Computed values

In the lab, Mg0.5Zn0.5O (alloy, P63mc) shows a band gap of 4.5 eV (film). When ordered Mg0.5Zn0.5O [P3m1, No. 156] (1 + 1 superlattice) is calculated with optB86b-vdW, the theoretical energy band gap is 1.80 eV.

We ran r2SCAN+D3(BJ) on GeSSe [C2/m, No. 12] and found that its average bond length from Ge to its 4 closest atoms is 2.298 Å.

When NbLuO4 (C2/c) is measured, a = 6.981, b = 10.827, c = 5.041 Å (single crystal, single-crystal X-ray diffraction, on the paper's own axes). When monoclinic fergusonite NbLuO4 is calculated with HSE06 hybrid DFT, the ρ is 7.729 g/cm3, the mean nearest-neighbour (NN) spacing is 1.937 Å, the unit-cell edge length a is 6.984 Å, the cell parameter along the b axis is 10.86 Å, the c is 5.040 Å and the β (conventional cell) is 131.8 degrees.

We ran DFT (PBEsol) on CuRb2P [Cmcm, No. 63] and found that its volume is 28.1 A^3/atom.

When Ga3Al3Rh4Ir2 [Pmmm, No. 47] (1 + 1 superlattice) is calculated with HSE06 hybrid DFT, the volume is 13.3 A^3/atom.

When Ga4PN2Sb [I-4] is calculated with MACE-MPA-0 (machine-learned potential), the c44 is 41.50 GPa, the highest phonon frequency at q = 0 for the cell used in the calculation is 364.9 cm⁻¹, the Hill-averaged Poisson ratio is 0.295, the Vickers hardness predicted by an empirical model is 4.685 GPa, the polycrystalline longitudinal sound velocity is 4.430 km/s and the transverse wave speed c_T in a polycrystalline solid is 2.390 km/s.

We ran DFT (PBEsol) on SnAlPd2 [Pmc21, No. 26] (1 + 1 superlattice) and found that its ΔE_f is -0.63 eV/atom.

When a 2D sheet of Te2As2S (two layers, turned 180°, Te over S) is calculated with HSE06+D3, the conduction band minimum below the vacuum level is 3.84 eV.

When Al2PtPdLaAg [P2/m, No. 10] (1 + 1 superlattice) is calculated with SevenNet-l3i5 (machine-learned potential), the ΔE_f is -0.81 eV/atom.

We ran DFT (PBEsol) on VSiO2 [R-3m, No. 166] and found that its ΔE_f is -1.84 eV/atom.

When CoNiAlSi2 [P2/m] (1 + 1 superlattice) is calculated with DFT-LDA, the DOS within ~0.4 eV of E_F is 0.248 states/eV per atom.

We ran HSE06 hybrid DFT on Ba2ZrPbO6 [C2/m] and found that its ΔE_f is -2.62 eV/atom.

In the lab, GeO2 (P42/mnm) shows a C12 of 188.2 GPa (single crystal, ultrasonics), a Poisson's ratio of 0.26 (tetragonal, isotropic average) and a longitudinal speed of sound of 8.56 km/s (rutile, 293 K, Hill average of single-crystal elastic constants, ultrasonic pulse). We ran DFT (PBEsol) on tetragonal GeO2 (remark: doubtful: two programs disagree under PBEsol) and found that its c12 is 172.2 GPa, its Hill-averaged Poisson ratio is 0.258 and its polycrystalline longitudinal sound velocity is 8.153 km/s.

When tetragonal Cr2B is calculated with MACE-MPA-0 (machine-learned potential), the ΔE_f is -0.38 eV/atom.

We ran DFT (PBEsol) on Zn3Cd3S2Te4 [Pm, No. 6] and found that its theoretical energy band gap is 0.17 eV.

When Cu2PrLaO6 [R32, No. 155] (1 + 1 superlattice) is calculated with PBEsol+DMFT, the highest long-lived on-site d-electron moment in the paramagnetic (PM) phase is 0.104 Bohr magnetons, the largest instantaneous d-electron local moment is 0.940 Bohr magnetons and the quasiparticle mass enhancement factor m*/m_b is 1.315.

In experiments on TlF (Pbcm), the formation enthalpy is -324.7 kJ/mol (298 K). We ran DFT-LDA on TlF [Cmcm, No. 63] and found that its ΔE_f is -1.74 eV/atom.

When Co2RhIrMo4 [P4/mmm, No. 123] (1 + 1 superlattice) is calculated with N12, the DOS within ~0.4 eV of E_F is 0.728 states/eV per atom.

We ran SevenNet-0 (machine-learned potential) on Mo3Cr3Ge2 [R32, No. 155] (1 + 1 superlattice) and found that its Debye temperature from elastic constants is 353.6 K.

When Yb2PdPtSb2 [Pmn21] (2 + 2 superlattice) is calculated with r2SCAN meta-GGA, the ρ is 10.43 g/cm3, the mean nearest-neighbour (NN) spacing is 2.837 Å, the unit-cell edge length a is 4.646 Å, the cell parameter along the b axis is 9.292 Å, the c is 6.575 Å and the average bond length from Pt to its 8 closest atoms is 2.845 Å.

We ran DFT-LDA on Ni6PtMn [P4/mmm, No. 123] (1 + 1 superlattice) and found that its net magnetization is 0.61 Bohr magnetons per atom.

When GaAlNi2Fe4 [P-4m2, No. 115] (1 + 1 superlattice) is calculated with DFT (PBEsol), the ρ is 8.004 g/cm3, the mean nearest-neighbour (NN) spacing is 2.451 Å, the unit-cell edge length a is 4.005 Å, the c is 5.658 Å, the average bond length from Ga to its 8 closest atoms is 2.453 Å and the average bond length from Al to its 8 closest atoms is 2.451 Å.

When Zn2Cd2SeTe3 [R3m] (2 + 2 superlattice) is calculated with CAM-B3LYP (remark: doubtful: differences from other cells or methods may come from unequal k-meshes, smearings or other settings), the theoretical energy band gap is 4.32 eV.

When a sheet of NpO2F2 (two layers, parallel, O over F) is calculated with r2SCAN+rVV10 (remark: doubtful), the E_vac − E_F is 7.58 eV.

When SnMgSb2 [I-42d, No. 122] is calculated with DFT (PBEsol), the volume is 34.3 A^3/atom.

When FePd5 [Cmmm] is calculated with DFT (PBEsol), the DOS within ~0.4 eV of E_F is 0.998 states/eV per atom, the electron spin polarization in an energy window around E_F is -30.60 % and the largest atomic spin magnetic moment is 3.277 Bohr magnetons.

We ran PET-OMat-S (machine-learned potential) on Mo2RhCo [I4/mmm] and found that its G_H is 106.7 GPa, its VRH-averaged elastic modulus E is 279.1 GPa, its c11 is 309.7 GPa, its c12 is 230.0 GPa, its c13 is 181.3 GPa and its c33 is 379.4 GPa.

We ran r2SCAN meta-GGA on MnCuNaTe2 [P3m1, No. 156] and found that its volume is 25.7 A^3/atom.

We ran SOGGA on WCrZn2N4 [P3m1, No. 156] (2 + 2 superlattice) and found that its theoretical energy band gap is 0.00 eV.

We ran HSE06 hybrid DFT on BiSc3SbTe [P2/m, No. 10] (1 + 1 superlattice) and found that its volume is 25.8 A^3/atom.

When RbKNb2O6 [Amm2] (1 + 1 superlattice) is calculated with r2SCAN meta-GGA, the ΔE_f is -2.79 eV/atom.

When Cu2ScLaCa2Se6 [Pm, No. 6] (1 + 1 superlattice) is calculated with PET-OMat-S (machine-learned potential), the ΔE_f is -1.45 eV/atom.